LDA run on PtMoTe4 (space group P-6m2) finished: calculated band gap = 0.00 eV
HSE06 run on SrCaAu2Ga2 (space group P-3m1), +0.75% uniaxial strain along [1-100] finished: calculated band gap = 0.00 eV
DD-r2SCANH run on LiHfRhPb (space group F-43m) finished: calculated band gap = 1.53 eV
HSE06 run on rhombohedral BeHgZn₂S₄ (space group R3m, No. 160), uniaxial [1-100] strain of -0.75% finished: calculated band gap = 2.01 eV
HISS+SOC run on hexagonal Ta₄SiC₂As (space group P-6m2, No. 187) finished: calculated band gap = 0.00 eV
DSH run on Ca3Al2As4 (space group C2/c), +1.2% biaxial strain in the (010) plane finished: calculated band gap = 1.93 eV
MS0 run on InAl2P3 (space group Immm), on the lattice of GaAl2P3 finished: calculated band gap = 0.00 eV
r²SCAN run on SrCaSb4 (space group P-1), +1% biaxial strain in the (001) plane, other dimensions held finished: calculated band gap = 0.00 eV
r²SCAN run on CrB-type vanadium monoboride, (100) in-plane biaxial strain of +2.4% finished: calculated band gap = 0.00 eV; vs measured: unstrained VB (Cmcm): band gap 0 eV (metallic, no gap)
HSE06 run on GaAlB2N4 (space group R3m), +2% biaxial strain in the (0001) plane, other dimensions held finished: calculated band gap = 4.14 eV
r²SCAN run on triclinic silver(II) hexafluoroantimonate (AgSb₂F₁₂) (space group P-1, No. 2) finished: calculated band gap = 0.00 eV
GW (G₀W₀@r2SCAN) run on cubic BaF2 (space group Fm-3m), -1.6% biaxial strain in the (110) plane finished: calculated band gap = 9.86 eV; vs measured: unstrained BaF2 (Fm-3m): band gap 10.6 eV (probably a direct gap, at 298 K, by two-photon absorption)
HSE06 run on rhombohedral Pb₃Cd₂SeTe₄ (space group R-3m, No. 166) finished: calculated band gap = 0.55 eV
HSE06 run on monoclinic Ca₆Se₃S₂ (space group C2/m, No. 12) finished: calculated band gap = 0.84 eV
HISS run on rhombohedral Ga₇P₃As₄ (space group R3m, No. 160) finished: calculated band gap = 2.05 eV
LDA (VWN) run on MgPb2SnTe3S (space group Pm) finished: calculated band gap = 0.26 eV